formula & space group & theory & remark & result & measured \\
\hline
Rb$_{7}$Fe$_{2}$F$_{11}$ & C2/c & r2SCAN+U & - & net magnetic moment 0.0 μB/atom & - \\
Ge$_{4}$P$_{3}$H$_{7}$ & P1 & HSE & - & calculated band gap 0.9 eV & - \\
Mg$_{4}$Fe$_{3}$O$_{7}$ & R3 & r2SCAN+rVV10 & - & volume 9 Å³/atom & - \\
LuAgSe$_{2}$ & P2$_{1}$2$_{1}$2$_{1}$ & r2SCAN+rVV10 & - & volume 23 Å³/atom & - \\
MnFe$_{2}$O$_{6}$ & P312 & r²SCAN & - & largest atomic moment 3.78 μB; magnetisation 0.14 T; lead of parallel spins over the best other order -114 meV per magnetic atom & - \\
Nb$_{4}$SiB$_{4}$ & Immm & GGA-PBE & - & formation energy -0.6 eV/atom & - \\
Ba2AcBiO6 & Fm-3m & DD-r2SCANH with spin-orbit coupling & - & excess of the least direct gap over the band gap by DD-r2SCANH 0.85 eV & - \\
KTaF6 & Cmme & r²SCAN & - & formation energy -3.5 eV/atom & - \\
Pt$_{5}$Cu$_{4}$Sb & P4/m & r²SCAN & - & formation energy -0.2 eV/atom & - \\
HfFeSb & F$\bar{4}$3m & GGA-PBE & - & volume 19 Å³/atom & - \\
Mg4Mn3Ni6Sb7 & R3 & r²SCAN & - & net magnetic moment 0.6 μB/atom & - \\
MgPd$_{2}$Ag & I4/mmm & r²SCAN & - & formation energy -0.4 eV/atom & - \\
EuCdSn & P-62m & r2SCAN+rVV10 & - & calculated band gap 0.0 eV & - \\
LiFePt2 & P4/mmm & r²SCAN & - & net magnetic moment 1.0 μB/atom & - \\
K$_{2}$ZrGe$_{2}$O$_{7}$ & C2/c & G0W0 with the Bethe-Salpeter equation (from r2SCAN) & - & calculated optical gap by G0W0 and the Bethe-Salpeter equation 5.94 eV; energy of the lowest direct exciton by G0W0 and the Bethe-Salpeter equation 5.97 eV; calculated binding energy of the exciton that the optical gap counts 0.93 eV & - \\
BaSrNF & R3m & r²SCAN & - & density 5.15 g/cm³; energy above competing phases 5 meV/atom; cohesive energy 4.39 eV/atom & - \\
Cs$_{2}$P$_{2}$Se$_{6}$ & Immm & r2SCAN+rVV10 & - & volume 32 Å³/atom & - \\
LuCrSe$_{3}$ & Pnma & r2SCAN+rVV10 & - & volume 21 Å³/atom & - \\
BaFe$_{2}$S$_{3}$ & Cmcm & r²SCAN & - & largest atomic moment 3.06 μB; magnetisation 0.00 T; lead of parallel spins over the best other order -198 meV per magnetic atom & ordered moment 1.2 μB (orthorhombic ladder structure, for Fe, 4 K, neutron powder diffraction) \\
ScCo$_{2}$In & Fm$\bar{3}$m & r²SCAN & - & formation energy -0.2 eV/atom & - \\
Bi$_{2}$Sn$_{2}$Se$_{2}$S$_{3}$ & Pnma & r2SCAN+rVV10 & - & calculated least direct gap 0.98 eV & - \\
Re$_{2}$SiAs$_{2}$ & P$\bar{4}$c2 & r2SCAN+rVV10 & - & density 12.03 g/cm³; energy above competing phases 179 meV/atom; cohesive energy 5.44 eV/atom & - \\
Mo$_{2}$NF$_{5}$ & P4/mmm & r²SCAN & - & volume 16 Å³/atom & - \\
KMn$_{4}$BiAs$_{2}$ & P4mm & r2SCAN+rVV10 & - & density 5.55 g/cm³; energy above competing phases 14 meV/atom; cohesive energy 3.34 eV/atom & - \\
NpOsPd & P3m1 & GGA-PBE & - & largest atomic moment 3.72 μB; magnetisation 0.80 T; size of the spin polarisation at Fermi level 74 %; lead of parallel spins over the best other order 49 meV per magnetic atom & - \\
VCr$_{2}$C$_{2}$ & Cmcm & r²SCAN & - & density 6.24 g/cm³ & - \\
Ag$_{2}$SiF$_{6}$ & Fm$\bar{3}$m & HSE & - & formation energy -2.4 eV/atom & - \\
CuMnF$_{4}$ & P$\bar{1}$ & r²SCAN & - & formation energy -2.4 eV/atom & - \\
Ni$_{3}$InGaSe$_{2}$ & R$\bar{3}$m & r²SCAN & the magnetic order is undecided & largest atomic moment 0.11 μB; magnetisation 0.03 T; size of the spin polarisation at Fermi level 20 %; lead of parallel spins over the best other order 1 meV per magnetic atom & - \\
Sr2InRuO6 & P21/c & r²SCAN & - & calculated least direct gap 1.36 eV & - \\
ordered MgSe$_{0.2}$S$_{0.8}$ & R$\bar{3}$m & r²SCAN & - & electronic permittivity by r2SCAN 5.08 & - \\
ErRh₂Si & Cmcm, #63 & GGA-PBE & - & volume 18 Å³/atom & - \\